According to DFT (r2SCAN), RuCuAl3 [I4mm] has a volume per atom of 14 Å3/atom.
At the MACE-MPA-0 (machine-learned potential) level, MnFe2Pt9 [P4/mmm] (remark: not the ground state) shows a volume per atom of 15 Å3/atom.
At the PET-MAD-S 1.6 (machine-learned potential) level, Zr5Ge3 [#193] (+1% biaxial strain in the (0001) plane) shows a volume per atom of 20 Å3/atom.
According to GFN1-xTB (tight binding), Ti7C2N5 [C2/m] (at 12 GPa) has a volume per atom of 9 Å3/atom.
At the DFT (PBEsol) level, MgCu6Ge [#65] (P4/mmm order) shows a volume per atom of 12 Å3/atom.
According to EAM (force field), Al2WTi2 [#12] (-1.2% biaxial strain in the (001) plane) (remark: doubtful: it relaxed to a cell whose proportions differ from the given one's by over 8%) has a volume per atom of 17 Å3/atom.
According to DFT (r2SCAN), SnPb2Zn2Se5 [#139] (at 4 GPa) has a volume per atom of 24 Å3/atom.
At the MACE-MPA-0 (machine-learned potential) level, yttrium sulfide [#206] shows a volume per atom of 26 Å3/atom. When Y2S3 (P21/m) is measured, the volume is 23.57 Å³/atom (293 K, diffraction).
According to PET-OMAD-S (machine-learned potential), TlIn3Pt4 [#69] (remark: doubtful: it relaxed to a cell whose proportions differ from the given one's by over 8%) has a volume per atom of 18 Å3/atom.
According to DFT (PBEsol), NiCo3 [#194] has a volume per atom of 10 Å3/atom.
According to DFT (PBEsol), RuSbP [#31] has a volume per atom of 18 Å3/atom.
According to DFT (PBEsol), CoSe [I4/m] has a volume per atom of 15 Å3/atom. As measured, CoSe (P63/mmc) has a volume of 15.12 Å³/atom (diffraction).
At the DFT (r2SCAN) level, CoRh6Pd [P4/mmm] (remark: doubtful) shows a volume per atom of 14 Å3/atom.
According to DFT (PBEsol), Pb6SSeTe4 [#8] has a volume per atom of 31 Å3/atom.
According to rVV10, C4H5N2O3P [#14] has a volume per atom of 10 Å3/atom. Experimentally, C4H5N2O3P (P21/c) has a volume of 10.90 Å³/atom (293 K, diffraction).
At the PET-OMat-S (machine-learned potential) level, Sc2PSe [#59] (-0.75% biaxial strain in the (001) plane) shows a volume per atom of 20 Å3/atom.
At the hybrid DFT (HSE06) level, K4ThSe4 [C2/m] shows a volume per atom of 37 Å3/atom.
According to BEEF-vdW, Al3Cu2Pt [#164] has a volume per atom of 14 Å3/atom.
According to hybrid DFT (HSE06), SnCdCs2TeSe3 [#8] has a volume per atom of 36 Å3/atom.
At the DFT (LDA) level, ordered AlBr1.5I1.5 [#174] (at 3 GPa) shows a volume per atom of 29 Å3/atom.
At the hybrid DFT (HSE06) level, Al3GaBN5 [#8] shows a volume per atom of 10 Å3/atom.
At the DFT (PBEsol) level, Zn3HgSeTe3 [#38] shows a volume per atom of 28 Å3/atom.
According to DFT (r2SCAN), HfVMo2N4 [P3m1] (+0.5% biaxial strain in the (0001) plane) has a volume per atom of 10 Å3/atom.
According to optPBE-vdW, ZnCaSi [#194] (-1.5% biaxial strain in the (0001) plane) has a volume per atom of 21 Å3/atom.
According to DFT (r2SCAN), triclinic CuWO4 [P-1] (+2% uniaxial strain along [001]) has a volume per atom of 11 Å3/atom. In experiments on unstrained CuWO4 (P-1), the volume is 11.10 Å³/atom (diffraction).
At the DFT (PBEsol) level, Nb2C [P-3m1] (+1.5% biaxial strain in the (10-10) plane) shows a volume per atom of 14 Å3/atom.
According to MACE-MPA-0 (machine-learned potential), MoCo2CuAl4 [R-3m] has a volume per atom of 13 Å3/atom.
According to r²SCAN+D3(BJ), C6H7FO3 [#1] has a volume per atom of 8 Å3/atom. In the lab, it shows a volume of 8.39 Å³/atom (150 K, diffraction).
According to DFT (LDA), NiCoIrV [#47] has a volume per atom of 11 Å3/atom.
According to SevenNet-0+D3(BJ) (machine-learned potential), PNO2F6 [#12] (at 2 GPa) has a volume per atom of 11 Å3/atom.
According to DFT (r2SCAN), AlMn3V2 [#123] (remark: doubtful) has a volume per atom of 14 Å3/atom.
According to DFT (r2SCAN), HgPbTe2 [#12] has a volume per atom of 32 Å3/atom.